First-principles data

Experimentally, unstrained Cu2HgGeS4 (low-temperature tetragonal, I-42m) has a density of 5.5339 g/cm³ (calculated from X-ray cell). Experimentally, unstrained Cu2HgGeS4 (stannite, I-42m) has a = 5.49, c = 10.55 Å (300 K). stannite Cu2HgGeS4 (I-42m) (-1.5% uniaxial strain along [110]) was studied in DFT-r2SCAN, where its a-axis length equals 5.465 Å, its cell length c equals 10.60 Å, its theoretical density equals 5.545 g/cm^3, its average nearest-neighbor distance equals 2.301 Å, its d_min(Cu–first shell) equals 2.293 Å and its longest Cu bond length in the first coordination shell equals 2.295 Å.

Experimentally, CrO2 (P42/mnm) has a density of 4.9 g/cm³. CaF2-type chromium(IV) oxide was studied in DFT-r2SCAN, where its a-axis length equals 4.673 Å, its theoretical density equals 5.468 g/cm^3 and its average nearest-neighbor distance equals 2.023 Å.

When Au2S (Pn-3m) at ambient pressure is measured, a = 5.021 Å (diffraction). When Au2S (cubic, Pn-3m) at ambient pressure is measured, the density is 11 g/cm³ (298 K). Within DFT-HSE06, digold sulfide (Pn-3m) (pressure: 4 GPa) is found to have an a-axis length of 5.217 Å, a theoretical density of 9.962 g/cm^3, an average nearest-neighbor distance of 2.259 Å, a d_min(S–first shell) of 2.259 Å, a longest S bond length in the first coordination shell of 2.259 Å and a volumetric strain of -4.817 %.

magnesium iron oxide (MgFe2O3) (C2/m) (pressure: 4.5 GPa) was studied in DFT-r2SCAN (remark: not the ground state), where its a-axis length equals 5.083 Å, its cell parameter along the b axis equals 9.046 Å, its cell length c equals 2.934 Å, its theoretical density equals 5.393 g/cm^3, its average nearest-neighbor distance equals 2.088 Å and its d_min(Fe–first shell) equals 2.118 Å.